Simulation summary

Crystal & Space group & Method & Static dielectric constant & experiment \\
\hline
rocksalt RbCl & - & PBE+D3 & 5 & static permittivity = 4.58 (4.2 K) \\
α-Bi2Mo3O12 & - & PBEsol & 27 & static permittivity = 19 (ceramic, at microwave frequency) \\
wolframite-type MgMoO4 & - & PBE+U & 16 & MgMoO4 (C2/m): static permittivity = 7.07 (ceramic, at microwave frequency) \\
trigonal Mn4Nb2O9 & P-3c1, trigonal & r2SCAN+D4, with HSE06's ε∞ & 19 & static permittivity = 16 (at microwave frequency) \\
rocksalt PbSe & - & HSEsol & 226 & static permittivity = 206 (300 K, low frequency) \\
Ba2ZnWO6 & Fm-3m & HSE06+D3 & 28 & static permittivity = 28.1 (ceramic, at 8 GHz, sintered at 1340 C) \\
ErFeO3 orthoferrite & - & PBE+U & 29 & - \\
α-TeO2 & P41212 & HSEsol & 20 & static permittivity = 23.44 (paratellurite, single crystal, 300 K) \\